First-principles data

rhombohedral CuZn (#166) was studied in PBEsol, where its density of states within about 0.2 eV of the Fermi level equals 0.271 states/eV per atom and its mean Fermi velocity equals 11.52 10⁵ m/s.

orthorhombic TaW (#65) was studied in r²SCAN, where its lattice constant a equals 3.231 Å, its lattice constant b equals 4.619 Å and its lattice constant c equals 4.515 Å.

Within revPBE+D3(BJ), orthorhombic ordered Sn₀.₂₅Ge₀.₇₅O₂ (#21) is found to have a volume of 12 Å³ per atom.

The (010) surface of B4N3P (Cm) (6.8 Å film) was studied in PBEsol, where its electron affinity equals 4.6 eV.

orthorhombic Hf₃NbO₈ (#21) was studied in MACE-MPA-0 (machine-learned potential), where its volume equals 14 Å³ per atom.

Within PBE, a neutral N interstitial in orthorhombic Ag₃Zn (#65) (simulation box of 32 atoms) is found to have a largest shift of a host atom of 0.235 Å.

Within r2SCAN+D3(BJ), a neutral In monovacancy in trigonal ordered In₀.₅Ga₀.₅P (#156) (36-atom supercell, elemental reference states) (remark: doubtful: it includes the strain energy of another functional's geometry) is found to have a formation energy of 4.5 eV.

Within PBEsol, a Ga dopant on a Si site (site 1 of 3) in monoclinic ordered PtNi₃Ge₀.₅Si₁.₅ (#6) (1 out of 6) is found to have a lattice constant a of 5.292 Å, a lattice constant b of 3.745 Å, a lattice constant c of 7.241 Å, a mean distance from the doped site to its 10 nearest neighbours of 2.563 Å and a change in volume per atom of 0.541 %.

Within LDA, the cubic PRu₂ (111) surface (#225) (6.3 Å thick film) is found to have a work function of 4.9 eV.

Within PBEsol, monoclinic CdMgO₃Zn (#8) is found to have a bulk modulus of 121 GPa.

tetragonal O₄TiV (#113) was studied in r²SCAN, where its density of states within about 0.4 eV of the Fermi level equals 0.202 states/eV per atom, its spin polarisation near the Fermi level equals 98.98 % and its largest spin moment on one atom equals 1.002 μB.

A 2D sheet of trigonal MoSeTe (#164) (2 layers thick) was studied in LDA, where its electron affinity equals 3.8 eV.

Within PBE0@PBE, a 2D sheet of rhombohedral BiS₄SbSn (#160) (1 layer thick) is found to have a calculated smallest direct gap of 1.835 eV.

Neutral Mo on the W site in orthorhombic MoSi₆W₂ (#21) (36-atom supercell, elemental reference states) was studied in PBE (remark: doubtful: it includes the strain energy of another functional's geometry), where its formation energy equals -0.6 eV.

Within r²SCAN, Au substituting for Pt (site 2 of 4) in TiPtSi2 (Pm) (1 in 8) (remark: doubtful: it includes the strain energy of another functional's geometry) is found to have a substitution energy of 1.5 eV.

Experiment gives Si2W (I4/mmm) a work function of 4.7 eV (approximate mid-value of reported values). Within LDA, the tetragonal Si₂W (110) surface (#139) (6.8 Å thick film) is found to have a work function of 4.6 eV.

Within PBEsol, orthorhombic BaBiSbSr₃ (#44) is found to have a volume of 38 Å³ per atom.

monoclinic CGeSi₃Sn (#8) was studied in PBE (remark: doubtful), where its density of states within about 0.4 eV of the Fermi level equals 0.170 states/eV per atom.

Within Stillinger-Weber (force field), tetragonal ordered ZnS₀.₂Se₀.₈ (#119) is found to have a bulk modulus of 70 GPa.

Within LAK, the (001) surface of LiAlO2 (P41212) (9.4 Å film) is found to have an ionization potential of 6.7 eV.

monoclinic HfPtTe₄ (#12) was studied in r2SCAN+rVV10 (remark: doubtful: it includes the strain energy of another functional's geometry), where its energy of mixing from PtTe2 and HfTe2 in the P-3m1 structure equals 129.2 meV/atom.

Experimentally, MnP (Pnma) has a = 5.91 Å (oP8, on the paper's own axes). orthorhombic MnP (#62) was studied in PBEsol, where its lattice constant a equals 5.142 Å, its lattice constant b equals 3.072 Å and its lattice constant c equals 5.796 Å.

Within PBE, a Cd dopant on a Ga site in CuAu-ordered In₀.₅Ga₀.₅Sb (#115) (1 out of 8) is found to have a substitution energy of 0.3 eV.

A (100)-oriented slab of F₂Mg (≈9 Å thick, F → Cl substitution at the outermost F sites) was studied in LDA, where its electron affinity equals 4.4 eV.

The (001) surface of PtNi2 (Immm) (3.9 Å film) was studied in PBEsol, where its net magnetic moment equals 0.7 μB per atom.

Within PET-OMAD-S (machine-learned potential), YSc (P-6m2) is found to have a formation energy of 0.0 eV per atom.

A neutral Te monovacancy (site 1 of 4) in monoclinic ordered Sn₀.₂Ge₀.₈Se₀.₂Te₀.₈ (#8) (30-atom supercell, elemental reference states) was studied in PBEsol (remark: doubtful: it includes the strain energy of another functional's geometry), where its formation energy equals 2.8 eV.

Within r²SCAN, a neutral H interstitial in MgZn5Se3Te3 (P3m1) (36-atom cell, from the pure elements) (remark: doubtful: it includes the strain energy of another functional's geometry) is found to have a formation energy of 1.2 eV.

When undoped Cl2Sn (Pnma) is measured, the band gap is 3.9 eV (300 K, diffuse reflectance). A Sb dopant on a Sn site in PbCl2-type Cl₂Sn (1 out of 8) was studied in HSE06@PBE, where its calculated widest gap near the Fermi level equals 1.651 eV, its calculated gap between filled and empty levels equals 1.496 eV, its net spin moment of the cell equals 1 μB and its largest spin moment on one atom equals 0.314 μB.

the B1 SSc (110) surface (10.9 Å thick film) was studied in PBEsol, where its surface energy equals 1.1 J/m².

Within PET-OMAD-S (machine-learned potential), a neutral Te monovacancy (site 1 of 2) in trigonal SeTe₅Zn₆ (#157) (36-atom supercell, elemental reference states) is found to have a formation energy of 3.1 eV.

A neutral H monovacancy in a sheet of HSi₃ (simulation box of 32 atoms) was studied in HSE06@PBE, where its electron affinity equals 4.0 eV.